Calculated properties

[mBJ] ZrTi2Pt3Si3 (P3m1): calculated Eg = 1.17 eV
[r2SCAN] Sc2RuAl (Fm-3m, No. 225), lattice fixed to that of Sc2RuCo: mean nearest-neighbour distance = 2.727 Å, ⟨d⟩ from the Al site to its 8 NNs = 2.727 Å
[BLYP] SrNiGaGe2 (I4mm): density of states N(E) averaged over approximately EF ± 0.2 eV = 0.366 states/eV per atom
[LDA] Nb3CoAl3Ge2 (P-62m, No. 189): calculated Eg = 0.00 eV
[PBEsol] Sc2InAuO6 (P-1): static dielectric constant = 16.2
[r2SCAN] CsMgTlF4 (I4mm, No. 107) (remark: without LO-TO splitting): highest Γ-point phonon frequency = 480 cm-1
[PET-OMat-S (machine-learned potential)] Fe3Ni3Sb2As (P-6) (remark: not the ground state): lowest zone-center optical phonon frequency (negative if imaginary) = 56.37 cm-1
[PBEsol] LaAgCuGa3 (P-6m2, No. 187): c-axis resistivity–mean free path product = 15.40 10⁻¹⁶ Ω m²
[PBEsol+D3(BJ)] Mg3N2 (P63/mmc, No. 194): ΔHf = -0.84 eV per atom; vs observed: Mg3N2 (Ia-3): formation enthalpy -461.1 kJ/mol (298 K)
[LDA] Ti6Al3C2N (Cm, No. 8): density of states N(E) averaged over approximately EF ± 0.4 eV = 0.465 states/eV per atom
[optB88-vdW] D022 NbAl3 (I4/mmm, No. 139), ε_biax = -2.4% in the (110) plane, all other strains zero: density of states N(E) averaged over approximately EF ± 0.2 eV = 0.154 states/eV per atom, ⟨vF⟩ = 2.862 10⁵ m/s, total energy per atom referenced to zero strain = 19.70 meV/atom, half-trace of the in-plane stress tensor (compression negative) = -8.660 GPa
[PBEsol] ZrTi3C2 (Pm): ΔHf = -0.68 eV per atom
[r2SCAN] HfRuIr6 (P4/mmm, No. 123): ρ = 20.18 g/cm^3, mean nearest-neighbour distance = 2.693 Å, unit-cell edge length a = 5.514 Å, lattice parameter c = 3.877 Å, ⟨d⟩ from the Hf site to its 12 NNs = 2.789 Å
[HSE06] WAlO4 (C2/m): average volume per atom = 9.8 Å3/atom; vs observed: volume 9.78 Å³/atom (diffraction)
[HSE06] Sb4AlNAs4 (I-4), +0.5% uniaxial strain along [110] (remark: doubtful): calculated Eg = 0.31 eV
[r2SCANh] RbScS2 (P63/mmc), on the lattice of CsScS2: calculated lowest direct bandgap = 3.349 eV
[r2SCAN] V2B3 (Cmcm, No. 63), ε_biax = +1% in the (001) plane (remark: without LO-TO splitting): highest Γ-point phonon frequency = 926 cm-1
[rev-vdW-DF2] AgCoP (F-43m, No. 216): ΔHf = 0.17 eV per atom
[HSE06] CaMg2S3 (Immm, No. 71): calculated Eg = 4.14 eV
[r2SCAN] Sc2Ga3N5 (Imm2): ΔHf = -1.08 eV per atom
[LDA] cubic GeS (Fm-3m, No. 225): average volume per atom = 18.5 Å3/atom; vs observed: GeS (Pnma): volume 20.54 Å³/atom (diffraction)
[HISS+SOC] SnSi3 (P3m1, No. 156), lattice fixed to that of GeSi3: calculated Eg = 0.00 eV
[PBEsol] RbCl3 (R-3m, No. 166): lowest zone-center optical phonon frequency (negative if imaginary) = 50.67 cm-1, mean electronic dielectric constant ε∞ = 2.487, polarization-averaged long-wavelength refractive index = 1.577, extraordinary minus ordinary refractive index = 0.534
[PBEsol] Pb2Sn4TeSe5 (C2, No. 5) (remark: doubtful: it relaxed to a cell whose proportions differ from the given one's by over 8%): ΔHf = -0.44 eV per atom
[HSE06] Sn3SiO8 (P3, No. 143) (remark: doubtful: the cell and its end members may not have kept one structure): energy relative to the composition-weighted average of SiO2 and SnO2 in their P6322 forms = 10.37 meV/atom
[RS-DDH] KLaSnF6 (P3): calculated Eg = 6.66 eV
[PBEsol] AgTaO3 (C2/m, No. 12), ε_biax = +0.8% in the (010) plane: lowest zone-center optical phonon frequency (negative if imaginary) = 39.61 cm-1, mean electronic dielectric constant ε∞ = 5.138, polarization-averaged long-wavelength refractive index = 2.267
[PBEsol] RbSrSbCl6 (P312, No. 149): Hill shear modulus = 4.44 GPa, Hill Young's modulus EH = 11.83 GPa, c11 = 24.98 GPa, c12 = 15.94 GPa, c13 = 8.54 GPa
[MS0] 2H-GaCuO2: average volume per atom = 11.0 Å3/atom; vs observed: GaCuO2 (R-3m): volume 11.32 Å³/atom (diffraction)
[HSE06] WCu (P4/mmm, No. 123), lattice fixed to that of WIr: calculated Eg = 0.00 eV
[r2SCAN] CaYSeS (R3m, No. 160), +2.4% shear, axes [0001] and [1-100] (remark: without LO-TO splitting): highest Γ-point phonon frequency = 287 cm-1
[HSE06] TiV2C2 (Immm): average volume per atom = 10.8 Å3/atom